InBi (indium bismuthide) (P4/nmm, tetragonal); r2SCAN+D3(BJ) (remark: doubtful); density of electronic states g(E) within roughly 0.2 eV on either side of the Fermi level: 0.234 states/eV per atom; Fermi velocity averaged over the Fermi surface: 6.123 10⁵ m/s
Ti2NbRuN4 (P-6m2); MS-PBEl; cell volume per atom: 10.2 A^3/atom
Nb4VB6 (Cmmm); SOGGA11; E_f: -0.73 eV/atom
UPb (I4₁/amd, tetragonal); r²SCAN; cell volume per atom: 26.9 A^3/atom [experiment: volume = 27.57 Å³/atom (diffraction)]
Mg2Sc2O5 (P63/mmc); MS2; orientationally averaged effective hole mass (harmonic average): 1.630 m₀
Ti₄CoAl₃ (Cm, monoclinic), -0.5% (001) biaxial strain; r²SCAN; density of electronic states g(E) within roughly 0.2 eV on either side of the Fermi level: 0.886 states/eV per atom; E_strain: 0.430 meV atom⁻¹; average in-plane stress (tensile positive): -0.820 GPa
PbHSeBr (P63mc); GGA-PBEsol; cell volume per atom: 27.0 A^3/atom
Tl₃AlSn₄ (Cmmm, orthorhombic); GGA-PBEsol; ρ: 8.802 g/cm³; average distance from each atom to its closest neighbor: 3.206 angstrom; lattice parameter a: 4.712 angstrom; length of lattice vector b: 4.896 angstrom; unit cell dimension c: 18.24 angstrom; mean distance between the thallium site and the 12 closest atoms: 3.417 angstrom
In₂AgSb (Amm2, orthorhombic); GGA-PBEsol; E_f: 0.07 eV/atom
ordered W₀.₇₅Mo₀.₂₅O₃ (I4mm, tetragonal); r²SCAN; E_f: -2.25 eV/atom
Hg3HfSe2Br6 (P21/c), +1.12% shear strain between [100] and [010]; r²SCAN; effective mass of electrons: 0.48 m₀
WRuCoAl (Pmmm, orthorhombic); BEEF-vdW; density of electronic states g(E) within roughly 0.2 eV on either side of the Fermi level: 0.462 states/eV per atom; Fermi velocity averaged over the Fermi surface: 4.275 10⁵ m/s; DOS spin polarization near EF: 42.21 %; maximum site-projected spin moment: 1.261 μB; magnetocrystalline anisotropy K per atom (K > 0 for an easy axis): 0.360 meV atom⁻¹; uniaxial magnetocrystalline anisotropy constant Ku (positive for easy axis): 4.315 MJ/m³